First-principles data

- GeS, sheet, +1.2% uniaxial strain in its plane, at right angles to a shortest lattice vector: LDA (remark: without LO-TO splitting) highest Γ-point phonon frequency 332 cm-1
- zinc-blende CdS (F-43m): PBEsol (remark: without LO-TO splitting) highest Γ-point phonon frequency 235 cm-1; vs experiment: CdS (F-43m): highest zone-centre phonon 246 cm⁻¹ (film, 4.1 nm, 100 K, in situ resonant Raman)
- rock-salt CaTe (Fm-3m): PBE (remark: without LO-TO splitting) highest Γ-point phonon frequency 150 cm-1
- rhombohedral strontium titanium oxide (R3m): PBEsol (remark: without LO-TO splitting) highest Γ-point phonon frequency 548 cm-1; vs experiment: SrTiO3 (cubic perovskite, Pm-3m): highest zone-centre phonon 546 cm⁻¹ (earlier experimental reports)
- rock-salt HfC (Fm-3m): LDA (remark: without LO-TO splitting) highest Γ-point phonon frequency 461 cm-1
- tetragonal Ba2TaRuO6 (barium tantalum ruthenium oxide) (P4/mmm): MACE-MPA-0 (machine-learned potential) (remark: without LO-TO splitting) highest Γ-point phonon frequency 615 cm-1
- rhombohedral BiSnSbTe4 (R3m): LDA (remark: without LO-TO splitting) highest Γ-point phonon frequency 147 cm-1
- cubic GeZrO3 (Pm-3m): PBEsol (remark: doubtful; without LO-TO splitting) highest Γ-point phonon frequency 623 cm-1